{"compound": "rhombohedral TiVC2", "space_group": "R-3m", "method": "PBEsol", "formation energy [eV per atom]": -0.7}
{"compound": "TiTaNb2N4", "space_group": "P4mm", "method": "PBEsol", "lowest optical phonon at the zone centre (negative if imaginary) [cm⁻¹]": 93.44}
{"compound": "tetragonal CaPd2As2", "space_group": "I4/mmm", "method": "PBEsol", "density of states within about 0.2 eV of the Fermi level [states/eV per atom]": 0.364, "shear modulus (Hill average) [GPa]": 30.64, "Young's modulus (Hill average) [GPa]": 83.46, "elastic constant C11 [GPa]": 149.7, "elastic constant C12 [GPa]": 56.33, "elastic constant C13 [GPa]": 86.21}
{"compound": "tetragonal LaCu2Si2", "space_group": "I4/mmm", "method": "r2SCAN", "density of states within about 0.2 eV of the Fermi level [states/eV per atom]": 0.272, "Drude plasma energy (mean over directions) [eV]": 4.966, "Drude plasma energy (in the basal plane) [eV]": 4.960, "Drude plasma energy (along c) [eV]": 4.978, "resistivity times mean free path, ρλ (mean over directions) [10⁻¹⁶ Ω m²]": 15.43, "resistivity times mean free path, ρλ (in the basal plane) [10⁻¹⁶ Ω m²]": 16.25}
{"compound": "tetragonal VGeSi", "space_group": "I4mm", "system": "in the unit cell of WGeSi", "method": "r2SCAN", "phonon-limited resistivity at 300 K [μΩ cm]": 15}
{"compound": "NaCl-type HfB", "experimental value": "band gap 0 eV (cubic, a metal, no gap)", "method": "PBE", "calculated band gap [eV]": 0.0}
{"compound": "cubic NbC", "method": "AM05", "density of states within about 0.2 eV of the Fermi level [states/eV per atom]": 0.363, "mean Fermi velocity [10⁵ m/s]": 8.096, "Drude plasma energy (mean over directions) [eV]": 7.483, "resistivity times mean free path, ρλ (mean over directions) [10⁻¹⁶ Ω m²]": 7.142}
{"compound": "Mg2Si", "space_group": "Fm-3m", "experimental value": "volume 21.34 Å³/atom (diffraction)", "method": "PBEsol", "volume [Å³ per atom]": 21}
{"compound": "trigonal Zn2STe", "space_group": "P3m1", "system": "(0001) in-plane biaxial strain of -2%", "method": "PBEsol", "bulk modulus [GPa]": 68}
{"compound": "L12 Pt3Cu", "space_group": "Pm-3m", "method": "EAM (force field)", "volume [Å³ per atom]": 14}
{"compound": "cubic CuNi2Si", "space_group": "Fm-3m", "method": "LDA (VWN)", "density of states within about 0.2 eV of the Fermi level [states/eV per atom]": 0.514, "mean Fermi velocity [10⁵ m/s]": 6.104}
{"compound": "tetragonal YGaN2", "space_group": "P-4m2", "system": "-3% biaxial strain in (001), no Poisson relaxation", "method": "LDA", "calculated band gap [eV]": 0.5}
{"compound": "hexagonal ReB2", "space_group": "P63/mmc", "system": "uniaxial strain ε = -1% along [0001]", "method": "PBEsol", "phonon-limited resistivity at 300 K [μΩ cm]": 6}
{"compound": "tetragonal Al2AsSb", "space_group": "P-4m2", "method": "r2SCAN", "formation energy [eV per atom]": -0.4}
{"compound": "rhombohedral B2AsSb", "space_group": "R3m", "method": "PBE0@PBE", "calculated band gap [eV]": 1.9}
{"compound": "L12 TaRh3", "space_group": "Pm-3m", "method": "PBEsol", "highest zone-centre vibration of the computed cell [cm⁻¹]": 269.3, "Poisson's ratio (Hill average)": 0.255, "longitudinal speed of sound in a polycrystal [km/s]": 6.057, "transverse speed of sound in a polycrystal [km/s]": 3.474, "elastic Debye temperature [K]": 474.2}